First-principles data

At the DFT (LDA) level, V2FeC2 (space group Cmc2_1) shows a net moment of 0.19 μB per atom.
According to mBEEF, SrHOI (space group P6_3mc) has a mean electron mass of 0.40 electron masses.
At the DFT-HSE06 level, PbCd3SeTe3 (space group Pmm2) shows a computed smallest direct gap of 2.229 eV.
According to DFT-HSE06, MnFe2PdNi2 (space group P4mm) (remark: doubtful: it relaxed to a cell whose proportions differ from the given one's by over 8%) has a volume of 13.3 Å³ per atom.
At the revM06 level, C4H20B4Cl2N2O6 (space group P-1) (at 3 GPa) shows a computed band gap of 7.22 eV.
At the HSE06+D3 level, CH8AsN3O4 (space group P2_1/c) (P = 2 GPa) shows a computed smallest direct gap of 5.777 eV.
At the DFT-HSE06 level, rock-salt LaS (space group Fm-3m) shows a volume of 25.1 Å³ per atom. As measured, it has a volume of 25.08 Å³/atom (diffraction).
According to vdW-DF3-opt2, tin ditelluride (space group P6_3mc) has an energy of formation of -0.12 eV per atom.
According to DFT-r2SCAN, Pb2Hf2ZrO8 (space group C2/m) (at 5 GPa) has a volume of 15.0 Å³ per atom.
According to DFT-PBEsol, LiIrNiGa (space group F-43m) (using the MgIrNiGa cell parameters) has a density of states within about 0.2 eV of the Fermi level of 0.395 states/eV per atom, a mean Fermi velocity of 5.865 10⁵ m/s, a shear modulus (Hill average) of 52.65 GPa, a Young's modulus (Hill average) of 135.2 GPa, an elastic constant C11 of 144.3 GPa and an elastic constant C12 of 83.90 GPa.
At the DFT-PBEsol level, Ga5Al2As4P3 (space group R3m) shows a volume of 21.6 Å³ per atom.
At the DFT-r2SCAN level, L21 Co2MnGa (+1.2% biaxial strain parallel to (001)) shows a net moment of 1.07 μB per atom. When Co2MnGa (Fm-3m) is measured, the net moment is 1.02 μB/atom (at 5 K, by SQUID magnetometry, on a single crystal).
At the r2SCAN+D3(BJ) level, TaNbMoS6 (space group Cm) shows a computed band gap of 0.00 eV.
At the HISS+SOC level, YIr2B2 (space group Fddd) shows a density of states within about 0.2 eV of the Fermi level of 0.303 states/eV per atom.
According to PET-OMat-S (machine-learned potential), LiZrCoPb (space group P4/nmm) has a volume of 17.4 Å³ per atom.
According to DFT-PBEsol, CrFe3S4 (space group P-43m) has a net moment of 0.19 μB per atom.
According to DFT-PBEsol, AlGaNb2O8 (space group Cm) (+0.5% uniaxial strain along [001]) has a computed smallest direct gap of 3.806 eV.
According to PBE0@PBE, gold(III) chloride (space group P2_1/c) (P = 8 GPa) has a computed band gap of 2.87 eV.
At the DFT-PBEsol level, Ni2Si3 (space group P-4c2) shows a volume of 12.5 Å³ per atom.
According to rev-vdW-DF2, InZnI3 (space group C2/m) has an energy of formation of -0.78 eV per atom.
At the DFT-r2SCAN level, K5AgO2Se (space group P4/mmm) (remark: doubtful) shows a hole mass (harmonic mean over directions) of 2.256 m_e.
According to r2SCAN+rVV10, RuNi7Ge4 (space group P-3m1) has a volume of 11.7 Å³ per atom.
According to PBEsol+DMFT, Pd4LiAg2 (space group Immm) has a computed band gap of 0.00 eV.
At the r2SCAN+D3(BJ) level, CaPt2ZnGe (space group P4/nmm) shows a computed band gap of 0.00 eV.